r2SCAN meta-GGA predicts that SnGe₃Pb₆ (#119) (+1.5% (001) biaxial strain) has a strain normal to the (001) plane of -1.774 %.
r2SCAN meta-GGA predicts that PdNi₄Ag (#216) (remark: doubtful: a missing or small moment may come from starting with too little spin, or none) has a density of 10.11 g/cm³, a mean distance to the nearest neighbour of 2.486 Å, a lattice constant a of 6.658 Å and a mean distance from the Ni site to its 6 nearest neighbours of 2.354 Å.
r2SCAN meta-GGA gives CaMgGe (#189) (+2.4% [0001] uniaxial strain) an energy relative to the unstrained cell of 3.758 meV/atom and a uniaxial stress, positive in tension of 2.126 GPa.
r2SCAN meta-GGA gives Cu₅Au₅Sn₂ (#3) a lattice constant a of 5.405 Å, a lattice constant b of 4.711 Å, a lattice constant c of 7.489 Å, a density of 13.45 g/cm³, a mean distance to the nearest neighbour of 2.708 Å and a β of the conventional cell of 94.26 °.
HSE06 hybrid DFT gives Ca4ZnTe4S (Immm) a volume of 29.2 Å³/atom.
MGGAC predicts that Ta₃W₃Mo₂ (#71) has a density of states within about 0.2 eV of the Fermi level of 0.484 states/eV per atom.
r2SCAN meta-GGA gives Ti₂NbSn (#63) a lattice constant a of 6.240 Å, a lattice constant b of 9.735 Å, a lattice constant c of 4.744 Å, a density of 7.084 g/cm³ and a mean distance to the nearest neighbour of 2.779 Å.
DFT (PBEsol) predicts that ZnIn₂Se₄ (#111) has a volume of 26.6 Å³/atom. As measured, ZnIn2Se4 (I-4) has a volume of 26.60 Å³/atom (diffraction).
rev-vdW-DF2 gives In₃GaTeSe₃ (#160) (-0.8% [112̄0] uniaxial strain) an energy relative to the unstrained cell of 0.336 meV/atom and a uniaxial stress, positive in tension of -0.427 GPa.
SevenNet-0 (machine-learned potential) predicts that Ir₃Co₄ (#44) (remark: not the ground state) has a bulk modulus of 253 GPa.
DFT (PBEsol) predicts that Mn₃NP (#63) has a bulk modulus of 254 GPa.
MS0 gives TaNi6Si (P4/mmm) (remark: doubtful: it includes the strain energy of another functional's geometry) a formation energy of -0.33 eV/atom.
DFT (PBEsol) predicts that MnRuFeAl (F-43m) (remark: not the ground state) has a lowest optical phonon at the zone centre (negative if imaginary) of 241.5 cm⁻¹.
SevenNet-0 (machine-learned potential) gives BeAg₂GeO₄ (#82) a bulk modulus of 111 GPa.
r2SCAN meta-GGA predicts that Ti4Ir2Co (R-3m) has a volume of 16.0 Å³/atom.
DFT (PBEsol) gives LaNiRhSn2 (P4/nmm) (-4.5% biaxial strain in the (001) plane, other dimensions held) (remark: doubtful) a density of states within about 0.2 eV of the Fermi level of 0.485 states/eV per atom.
rVV10 predicts that CI2Se4 (Pna21) (at 4 GPa) has a hole mass (harmonic mean over directions) of 1.454 m_e.
r2SCAN meta-GGA gives Ag₂ZnGeSSe₃ (#8) a formation energy of -0.39 eV/atom.
DFT (PBEsol) gives HfZrO2Se2 (Pmm2) (at 10 GPa) a volume of 17.9 Å³/atom.
MACE-MPA-0 (machine-learned potential) predicts that RhPd4Zn5 (P4/mmm) (+3% uniaxial strain along [001]) has an energy relative to the unstrained cell of 0.961 meV/atom and a uniaxial stress, positive in tension of 0.619 GPa.
r2SCAN meta-GGA gives Mn3IrCu2Al3 (P-62m) (at 12 GPa) a net magnetic moment of 1.22 μB/atom.
DFT-LDA gives HfMo₂TiO₈ (#10) a density of states within about 0.4 eV of the Fermi level of 0.520 states/eV per atom, a spin polarisation near the Fermi level of 55.49 % and a largest spin moment on one atom of 1.456 μB.
CHGNet 0.3.0 (machine-learned potential) predicts that Y₃NiLiCuAl₃ (#190) (+0.8% (0001) biaxial strain) has a volume of 19.7 Å³/atom.
DD-r2SCANH gives C₇H₅F₂NO (#4) (at 6 gigapascals) a calculated smallest direct gap of 5.922 eV.